Computed values

We ran r²SCAN on GdPd2Al3 (P6/mmm) and found that its mean atomic volume is 17.6 Å³/atom. Measurements on it find a volume of 17.60 Å³/atom (diffraction). We ran r²SCAN on ThPt2Ge2 (P4/nmm) and found that its mean imaginary relative permittivity ε″ due to interband transitions in the 800–2500 nm range is 24.3, its ⟨σ_abs⟩/V over the 700–1350 nm band for a small sphere in H₂O is 6.4 μm² per μm³ and its ⟨σ_abs⟩/V over the 400–700 nm band for a small sphere in H₂O is 15.2 μm² per μm³. When RbAgHfSe3 (010) (Cmcm) is calculated with r²SCAN+rVV10, the IP is 1.92 eV. We ran r²SCAN on half-Heusler MgPdSb (F-43m) and found that its calculated bandgap is 0.00 eV. We ran r²SCAN on GdRuSn (P4/nmm) and found that its magnetic moment per atom is 0.00 μB/atom. When calcium nitride chloride (R-3m) is calculated with r²SCAN, the elastic shear modulus is 44 GPa and the E is 107 GPa. When Ba2Zn7F18 (P-1) is calculated with r²SCAN, the mass per unit volume is 5.23 g/cm³, the energy relative to the most stable decomposition products is -9 meV per atom and the cohesive energy per atom is 4.09 eV per atom. When LaYO2(O2) (Cm) is calculated with Boltzmann equation in the hybrid HSE06, the relative weight of the Wigner coherence term in κ_lat at 300 K (BTE with the HSE06 hybrid functional) is 2.71 %, the anisotropy factor κ_lat(max)/κ_lat(min) at T = 300 K from the BTE with the HSE06 hybrid functional is 1.38, the lowest directional lattice thermal conductivity at 300 K from the Boltzmann transport equation with HSE06 is 5.99 W/(m K), the average phonon linewidth-to-frequency ratio at 300 K from the Boltzmann transport equation with HSE06 is 2.14 % and the directionally averaged HSE06 κL at 300 K is 7.38 W/(m K). When AgCrO4 (P-1) is calculated with r²SCAN+U, the mean atomic volume is 14.1 Å³/atom. When MgAg6Cd (Pmm2) is calculated with r²SCAN, the mass per unit volume is 9.20 g/cm³, the cohesive energy per atom is 2.59 eV per atom and the N(EF) is 0.25 per eV per atom. When Sr2CaP2 (Cmc21) is calculated with HSE, the calculated bandgap is 2.10 eV. We ran r²SCAN on La3PTe2 (C2/m) and found that its formation enthalpy is -1.89 eV per atom. When ordered Mg0.75Hg0.25Te (P-43m) is calculated with AMSET without the carriers' screening of phonons (r²SCAN's bands fitted to HSE06's, with spin-orbit coupling), the ratio of POP to total scattering rate for holes in the pristine crystal at T = 900 K is 93 %, the best-to-worst-axis S²σ ratio at 900 K from AMSET, at the hole concentration that maximises the best-axis S²σ is 1.0, the maximum p-type power factor along the best axis at 900 K from AMSET is 9.2 μW/(cm K²), the AMSET electrical conductivity at 900 K for a hole concentration of 10¹⁹ cm⁻³ is 8 S/cm and the AMSET-calculated mobility at 900 K for a hole concentration of 10¹⁹ cm⁻³ is 5 cm²/(V s). We ran DD-RSH-CAM with spin-orbit coupling on Rb2LiGaF6 (R-3m) and found that its calculated bandgap difference (lowest direct − fundamental, DD-RSH-CAM) is 0.00 eV. When Ti5NbC3 (C2/m) is calculated with GGA-PBEsol, the calculated bandgap is 0.00 eV. When Y2V2O7 (P-1) is calculated with r²SCAN+U, the magnetic moment per atom is 0.18 μB/atom. We ran r²SCAN on Sc4AsTe3 (201) (Cmmm) and found that its work function is 3.39 eV. We ran r²SCAN+rVV10 on ordered Ga0.5Al0.5Sb (P-4m2) and found that its mass per unit volume is 4.90 g/cm³, its energy relative to the most stable decomposition products is 4 meV per atom and its cohesive energy per atom is 3.31 eV per atom. We ran r²SCAN on CuIn3Se5 (P1) and found that its lattice thermal conductivity κa at 300 K from r2SCAN BTE calculations is 2.91 W/(m K), its κL along b at 300 K (r2SCAN, phonon BTE) is 3.20 W/(m K), its lattice contribution to the c-axis thermal conductivity at 300 K from Boltzmann transport theory at the r2SCAN level is 3.43 W/(m K), its mean free path above which phonons carry half of the heat at 300 K (Boltzmann transport, r²SCAN) is 84.3 nm, its mean κ_lat at 300 K with no phonon–isotope scattering (r2SCAN phonon BTE) is 3.13 W/(m K) and its 4-phonon to total scattering rate ratio for heat-carrying modes (phonon BTE, r2SCAN, 300 K) is 13.0 %. We ran r²SCAN on SrP2 (P21/c) and found that its lattice thermal conductivity κa at 300 K from r2SCAN BTE calculations is 1.60 W/(m K), its κL along b at 300 K (r2SCAN, phonon BTE) is 1.26 W/(m K), its lattice contribution to the c-axis thermal conductivity at 300 K from Boltzmann transport theory at the r2SCAN level is 1.42 W/(m K), its mean free path above which phonons carry half of the heat at 300 K (Boltzmann transport, r²SCAN) is 25.6 nm, its mean κ_lat at 300 K with no phonon–isotope scattering (r2SCAN phonon BTE) is 1.43 W/(m K) and its 4-phonon to total scattering rate ratio for heat-carrying modes (phonon BTE, r2SCAN, 300 K) is 5.1 %. When Nb2NiSi2 (100) (P4/mbm) (no spin) is calculated with r²SCAN, the E_surf is 2.05 J/m^2. When rock-salt indium phosphide (100) is calculated with r²SCAN, the work function is 4.71 eV. Measurements on InP (F-43m) find a work function of 4.65 eV ((100) face, cleaned and annealed surface, UV photoemission). We ran r²SCAN+rVV10 on AgCuGa2Te2Se2 (C2) and found that its mass per unit volume is 5.86 g/cm³, its energy relative to the most stable decomposition products is 34 meV per atom and its cohesive energy per atom is 3.37 eV per atom. We ran r²SCAN+rVV10 on the (0001) surface of Sn3Se4 (R-3m) and found that its work function is 5.30 eV. When Ni3Be2Si (P-3m1) is calculated with r²SCAN+rVV10, with independent particles, the imaginary refractive index k of the film at 365 nm is 1.58 and the optical constant n of the film at a wavelength of 365 nm is 1.95. We ran r²SCAN on C49 zirconium disilicide (151) and found that its E_surf is 1.65 J/m^2. We ran Boltzmann equation in r²SCAN, with Ga's mass set to 27 on ordered Ga0.2Al0.8Sb (I-4) (temperature: 300, mass of: Ga, mass: 27.0) and found that its relative coherence contribution to the lattice thermal conductivity at 300 K (BTE, r2SCAN, one element's mass changed) is 0.29 %, its 4-phonon to total scattering rate ratio τ_4ph⁻¹/τ_tot⁻¹ for heat-carrying modes with one element's mass rescaled (phonon BTE, r2SCAN, 300 K) is 21.6 %, its mean free path above which phonons carry half of the heat at 300 K (Boltzmann transport equation, r²SCAN, altered mass for one element) is 310.4 nm, its BTE-calculated LTC along the a axis at 300 K using r2SCAN with one element assigned a different mass is 51.38 W/(m K), its κl,b (300 K, BTE, r2SCAN, mass substitution on one element) is 51.38 W/(m K) and its κph ∥ c (300 K, phonon BTE, DFT-r2SCAN, modified mass for one element) is 50.08 W/(m K). We ran HSE on CaZnOS (P63mc) and found that its formation enthalpy is -1.98 eV per atom. We ran HSEsol on K2CuSb (Cmcm) and found that its magnetic moment per atom is 0.00 μB/atom. When Ti6Al2C (P-3m1) is calculated with r²SCAN, from the Fermi surface, the directionally averaged Drude plasma energy is 1.95 eV. We ran r²SCAN on ZrTiC (201) (C2/m) and found that its work function is 3.63 eV. We ran r²SCAN+rVV10 on the (101) surface of SbAsSe3 (Pnma) and found that its E_surf is 0.25 J/m^2.